Simulation summary

compound	space group	case	observed	method	remark	result
Sr-Ag-Cu compound SrAgCu	P-6m2	(11-20)-oriented surface, 13.4 Å thick film	-	LDA	-	D(E) averaged from about 0.2 eV below to about 0.2 eV above E_F 0.377 states/eV per atom
barium silver oxide Ba4Ag2O	P2_1/m	(100)-oriented surface, 14.6 Å thick film	-	r2SCAN	-	D(E) averaged from about 0.2 eV below to about 0.2 eV above E_F 0.701 states/eV per atom
HfGe2BiO8	I-4m2	(100)-oriented surface, 6.8 Å thick film	-	r2SCAN+D3(BJ)	-	D(E) averaged from about 0.2 eV below to about 0.2 eV above E_F 0.192 states/eV per atom
YNiIn2	Cmcm	(001) surface, 7.3 Å film	-	PBEsol	-	D(E) averaged from about 0.2 eV below to about 0.2 eV above E_F 0.883 states/eV per atom
yttrium aluminum silicide YAlSi	P-62m	(10-10)-oriented surface, 12.1 Å thick film	-	LDA	-	D(E) averaged from about 0.2 eV below to about 0.2 eV above E_F 0.643 states/eV per atom
WCoNi2	I4/mmm	(100) surface, 3.5 Å film	-	HSE03	doubtful: the cells may be in different spin or electronic states, so their differences needn't come from the stated change	D(E) averaged from about 0.2 eV below to about 0.2 eV above E_F 0.776 states/eV per atom
Pt-Pd-Au compound PtPd2Au	R-3m	(10-10)-oriented surface, 8.0 Å thick film	-	r2SCAN	-	D(E) averaged from about 0.2 eV below to about 0.2 eV above E_F 1.363 states/eV per atom
beta-iron monoboride	Pnma	-	ordered moment = 1.1 μB (for Fe, 4 K, magnetisation)	PBEsol	-	D(E) averaged from about 0.2 eV below to about 0.2 eV above E_F 0.792 states/eV per atom; near-E_F spin polarization -76.29 %; largest local magnetic moment (spin contribution) 1.177 μB
Pt-Ag-Bi compound PtAgBi2	P-3m1	(10-10)-oriented surface, 3.8 Å thick film	-	HSE06	-	D(E) averaged from about 0.2 eV below to about 0.2 eV above E_F 0.201 states/eV per atom
TiCo3	-	(0001) film, about 8 Å thick, with Mn for the outermost Ti	-	LDA	-	D(E) averaged from about 0.2 eV below to about 0.2 eV above E_F 1.450 states/eV per atom; near-E_F spin polarization -3.62 %; largest local magnetic moment (spin contribution) 1.616 μB
lanthanum iridium platinum silicide LaIrPtSi2	P4/nmm	-	-	WC	-	D(E) averaged from about 0.2 eV below to about 0.2 eV above E_F 0.349 states/eV per atom
V-Ni-Al compound VNi2Al3	P4/mmm	-	-	rMS-RPBEl	-	D(E) averaged from about 0.2 eV below to about 0.2 eV above E_F 0.443 states/eV per atom
Ta2WTiC4	-	(100) film, about 9 Å thick	-	r2SCAN	doubtful	D(E) averaged from about 0.2 eV below to about 0.2 eV above E_F 0.382 states/eV per atom
Ru-Rh-Pt compound RuRh2Pt	I4/mmm	(100)-oriented surface, 3.8 Å thick film	-	PBEsol	-	D(E) averaged from about 0.2 eV below to about 0.2 eV above E_F 1.907 states/eV per atom
Zr-Pd-Cu compound ZrPd2Cu	Pmmn	(100)-oriented surface, 6.8 Å thick film	-	HSE06	-	D(E) averaged from about 0.2 eV below to about 0.2 eV above E_F 0.242 states/eV per atom
NiPt	I41/amd	(001) surface, 5.7 Å film	-	HSE06	-	D(E) averaged from about 0.2 eV below to about 0.2 eV above E_F 0.288 states/eV per atom; near-E_F spin polarization -41.16 %; largest local magnetic moment (spin contribution) 1.357 μB
Sr2Ni2Sn2N	C2/m	(010) surface, 10.4 Å film	-	vdW-DF3-opt1	-	D(E) averaged from about 0.2 eV below to about 0.2 eV above E_F 0.515 states/eV per atom
palladium niobium sulfide PdNb2S6	C2/m	-	-	optB88-vdW	-	D(E) averaged from about 0.2 eV below to about 0.2 eV above E_F 0.165 states/eV per atom
Zr-Rh-Cu-In compound ZrRhCuIn	-	(110) thin film, about 9 Å thick, with gold in place of the outermost copper	-	HSE12+SOC	-	D(E) averaged from about 0.2 eV below to about 0.2 eV above E_F 0.452 states/eV per atom
Fe-Pt-Au compound Fe2PtAu	P4/mmm	(110)-oriented surface, 7.6 Å thick film	-	PBEsol	-	D(E) averaged from about 0.2 eV below to about 0.2 eV above E_F 0.851 states/eV per atom; near-E_F spin polarization -53.38 %; largest local magnetic moment (spin contribution) 3.033 μB
Y-Al compound YAl	Cmcm	(001)-oriented surface, 8.8 Å thick film	-	LDA	-	D(E) averaged from about 0.2 eV below to about 0.2 eV above E_F 0.840 states/eV per atom
V-W-Mo-Ru compound VWMoRu	F-43m	(110)-oriented surface, 4.3 Å thick film	-	PBEsol	-	D(E) averaged from about 0.2 eV below to about 0.2 eV above E_F 0.981 states/eV per atom
Ca-V-Ga compound CaV2Ga4	I4/mmm	-	-	r2SCAN+SOC	-	D(E) averaged from about 0.2 eV below to about 0.2 eV above E_F 0.583 states/eV per atom
Pd4Ag5	I4/mmm	(001) surface, 7.9 Å film	-	HSE06	doubtful	D(E) averaged from about 0.2 eV below to about 0.2 eV above E_F 0.286 states/eV per atom
La-Pt-Zn compound La2Pt6Zn	-	(0001) thin film, film thickness ~12 Å, plane indexed on the ordered lattice	-	mBEEF	-	D(E) averaged from about 0.2 eV below to about 0.2 eV above E_F 0.239 states/eV per atom
Ag-Cu compound Ag3Cu	-	(0001) thin film, about 9 Å thick, with gold in place of the outermost silver	-	TM	-	D(E) averaged from about 0.2 eV below to about 0.2 eV above E_F 0.227 states/eV per atom
titanium gallium oxide Ti3GaO	Cmcm	-	-	SG4	-	D(E) averaged from about 0.2 eV below to about 0.2 eV above E_F 0.678 states/eV per atom
W-Pd compound WPd4	I4/m	(001)-oriented surface, 5.7 Å thick film	-	r2SCAN+SOC	-	D(E) averaged from about 0.2 eV below to about 0.2 eV above E_F 0.874 states/eV per atom
Y5P4Sb	R-3m	(11-20)-oriented surface, 8.0 Å thick film	-	PBEsol	-	D(E) averaged from about 0.2 eV below to about 0.2 eV above E_F 0.236 states/eV per atom
Hf-Nb-Ga compound Hf2NbGa	P4/mmm	(110)-oriented surface, 12.1 Å thick film	-	r2SCAN	-	D(E) averaged from about 0.2 eV below to about 0.2 eV above E_F 1.023 states/eV per atom
Pt-Cu-Al compound PtCuAl4	C2/m	(100)-oriented surface, 6.7 Å thick film	-	HSEsol	-	D(E) averaged from about 0.2 eV below to about 0.2 eV above E_F 0.454 states/eV per atom
V5Si	Cmmm	(010) surface, 6.1 Å film	-	PBEsol	-	D(E) averaged from about 0.2 eV below to about 0.2 eV above E_F 1.629 states/eV per atom